Computed values

intermetallic Li4Mg2PbSn in R-3m, uniaxially strained by +1.5% along [0001] by MACE-MPA-0 (machine-learned potential) => ΔE vs. the undeformed cell 0.928 meV atom⁻¹, uniaxial stress σ (positive in tension) 1.001 GPa
molybdenum cobalt boride (MoCoB) in Pnma by DFT-PBE => N(E) within ~0.4 eV of E_F 0.558 states/eV per atom
Ag2FBr in P4/mmm by DFT (LDA) => formation energy from the elements -0.71 eV per atom
mercury zinc telluride (HgZnTe2) in R3m by DFT (LDA) => cell volume per atom 29.5 Å³ per atom
4H-SiC in P63mc by WC => electron effective mass 0.35 mₑ; vs measured: electron mass = 0.36 m_e (4H, conductivity)
strontium calcium titanium oxide (SrCaTi2O6) in P4mm by rigid-ion Morse (force field) (remark: doubtful) => cell volume per atom 11.7 Å³ per atom
low quartz (SiO2) by DFT-PBE => cell volume per atom 13.0 Å³ per atom; vs measured: volume = 12.55 Å³/atom (diffraction)
intermetallic PdNi2 in Immm, NM calculation by DFT-PBE => cell volume per atom 12.4 Å³ per atom